Compound, Symmetry, Case, measured, Theory, Remark, Result
monoclinic ordered Ge1.5Si1.5N4, Cc, -, -, PET-MAD-S 1.6 (machine-learned potential), -, shear modulus (Hill average) 116.5 GPa; Young's modulus (Hill average) 293.7 GPa; Poisson's ratio (Hill average) 0.260; Vickers hardness (empirical estimate) 17.60 GPa; longitudinal speed of sound in a polycrystal 9.122 km/s; transverse speed of sound in a polycrystal 5.193 km/s
rhombohedral C2 Si1 Zr1, R3m, -, -, HSE06@PBE, -, theoretical smallest direct gap 1.851 eV
cubic K, Im-3m, -, "C44 = 1.9 GPa (300 K), Poisson's ratio = 0.35 (bcc, polycrystal, derived from measured elastic moduli)", DFT-r2SCAN, -, elastic constant C44 2.66 GPa; Poisson's ratio (Hill average) 0.333
L10 FeNi, -, -, volume = 11.49 Å³/atom (diffraction), MEAM (force field), -, volume 12 Å³ per atom
CuBr-V, -, at 6 GPa, "CuBr (F-43m) at ambient pressure: highest zone-centre phonon = 135 cm⁻¹ (77 K, inelastic neutron scattering)", GFN1-xTB (tight binding), without LO-TO splitting, top optical phonon 234 cm⁻¹
hexagonal C2 Nb1, P6/mmm, -, -, DFT-PBEsol, -, density 7.369 g/cm³; mean distance to the nearest neighbour 2.000 Å; lattice constant a 3.134 Å; lattice constant c 3.097 Å; mean distance from the C site to its 3 nearest neighbours 1.810 Å
tetragonal Si10 V1 W4, I4/mmm, -, -, DFT (LDA), -, density of states within about 0.4 eV of the Fermi level 0.216 states/eV per atom
Sc2GaAlO6, P-6m2, "-2.25% uniaxial strain along [1-100], other dimensions held", -, DFT-r2SCAN, -, theoretical band gap 4.0 eV
trigonal S2 Se2 V1 W1, P3m1, "+2% biaxial strain in the (0001) plane, other dimensions held", -, vdW-DF-cx, -, density of states within about 0.2 eV of the Fermi level 0.271 states/eV per atom; spin polarisation near the Fermi level -54.65 %; largest spin moment on one atom 0.857 μB
trigonal Cd1 Se1 Sn2 Te2, P3m1, on the lattice of Sn2GeSeTe2, -, DFT-PBE, -, theoretical band gap 0.0 eV
As1 Ga1, -, -, "band gap = 1.42 eV (cubic, direct)", PBE0@PBE, -, theoretical smallest direct gap 1.419 eV
monoclinic ordered Ga1.5Al0.5O3, Cm, +3% biaxial strain in the (001) plane, -, DFT-PBEsol, -, "energy relative to the unstrained cell 17.94 meV/atom; mean in-plane stress, positive in tension 9.888 GPa"
rhombohedral Ge1 Mg1 O6 Zn3, R3m, -, -, rigid-ion Morse (force field), -, elastic constant C11 107.8 GPa; elastic constant C12 291.8 GPa; elastic constant C13 129.2 GPa; elastic constant C33 219.3 GPa; elastic constant C44 43.03 GPa
trigonal ordered In0.25Al0.75N, P3m1, -2.4% uniaxial strain along [0001], -, PET-OMat-S (machine-learned potential), -, volume 12 Å³ per atom
AgCuCl2, P3m1, at 4 GPa, -, DFT-PBE, -, lattice constant a 3.703 Å; lattice constant c 7.051 Å; density 4.806 g/cm³; mean distance to the nearest neighbour 2.306 Å; shortest distance from Cu to its first shell of neighbours 2.223 Å; longest distance from Cu to its first shell of neighbours 2.322 Å
monoclinic Ge4 Pd3 Pt1, Pm, -, -, DFT-PBEsol, -, volume 16 Å³ per atom
hexagonal ordered CuIn0.5Ga0.5O2, P-6m2, -0.75% uniaxial strain along [0001], -, BLYP+D3(BJ), -, "energy relative to the unstrained cell 0.653 meV/atom; uniaxial stress, positive in tension -2.168 GPa"
cubic Cr3 Si1, Fm-3m, +2% biaxial strain in the (110) plane, -, MS2, doubtful, net moment 0.5 μB per atom
CaF2-type NiSi2, -, "-3% uniaxial strain along [110], other dimensions held", -, DFT-PBE, -, density of states within about 0.2 eV of the Fermi level 0.294 states/eV per atom; mean Fermi velocity 6.179 10⁵ m/s
hexagonal Sc1 Zn5, P6/mmm, -, -, MACE-MPA-0 (machine-learned potential), without LO-TO splitting, top optical phonon 266 cm⁻¹
rhombohedral C1 N1 Ti1 W1, R3m, -, -, SevenNet-l3i5 (machine-learned potential), -, energy of formation -0.7 eV per atom
rhombohedral ordered AlP0.5As0.5, R3m, +1.5% uniaxial strain along [0001], -, DFT-r2SCAN, -, volume 22 Å³ per atom
rhombohedral Co1 Cu1 Mn2 Sb2, R3m, -, -, PET-OMat-S (machine-learned potential), -, volume 18 Å³ per atom
tetragonal C1 Hf1 N1 Nb1, P4/mmm, +0.5% biaxial strain in the (001) plane, -, DFT (LDA), -, theoretical band gap 0.0 eV
ZrS2, P42/nmc, -, "ZrS2 (1T octahedral layered, P-3m1): band gap = 1.68 eV", GFN1-xTB (tight binding), -, theoretical band gap 0.7 eV
tetragonal ordered Ba0.5Ca0.5SnO3, P4/mmm, -, -, MACE-MPA-0 (machine-learned potential), without LO-TO splitting, top optical phonon 730 cm⁻¹
wurtzite MgTe, P63mc, -, volume = 33.00 Å³/atom (diffraction), DFT-r2SCAN, -, volume 34 Å³ per atom
rhombohedral ordered In0.5Ga0.5S, R3m, -, -, PBE+D3(BJ), -, lowest optical phonon at the zone centre (negative if imaginary) 56.79 cm⁻¹
rhombohedral Cu6 Ga1 Ni3 Pd4, R3, -, -, DFT-PBE, -, largest spin moment on one atom 0.000 μB
t-Te, -, -0.8% uniaxial strain along [11-20], unstrained Te (P3221): highest zone-centre phonon = 141 cm⁻¹ (Raman at room temperature), PBE+D3(BJ), without LO-TO splitting, top optical phonon 127 cm⁻¹
In2SeS, P-6m2, -, -, GW (G0W0@PBE), -, theoretical band gap 1.1 eV
La2Pb, P63/mmc, -, -, DFT-r2SCAN, -, energy of formation -0.6 eV per atom